Calculated properties

| Formula | Symmetry | System | Theory | Result | lab value |
|---|---|---|---|---|---|
| CdI2-type HfS₂ | - | - | optB88-vdW | elastic constant C33 46.64 GPa; elastic constant C44 12.65 GPa; Poisson's ratio (Hill average) 0.223 | - |
| trigonal yttrium scandium indium nitride (YScInN₃) | P3m1 | - | r2SCAN+D3(BJ) | elastic constant C33 364.8 GPa; elastic constant C44 98.66 GPa; Poisson's ratio (Hill average) 0.251; longitudinal speed of sound in a polycrystal 7.369 km/s; transverse speed of sound in a polycrystal 4.251 km/s; elastic Debye temperature 602.0 K | - |
| rhombohedral Mg₂SeTe | R3m | - | PBEsol | elastic constant C33 66.91 GPa; elastic constant C44 11.10 GPa; Poisson's ratio (Hill average) 0.354; longitudinal speed of sound in a polycrystal 4.033 km/s; transverse speed of sound in a polycrystal 1.916 km/s; elastic Debye temperature 207.4 K | - |
| β-Si₃N₄ | - | started as P63/m | LDA | elastic constant C33 551.3 GPa; elastic constant C44 97.24 GPa | C33 574 GPa (single crystal, Brillouin scattering), C44 108 GPa (single crystal, Brillouin scattering) |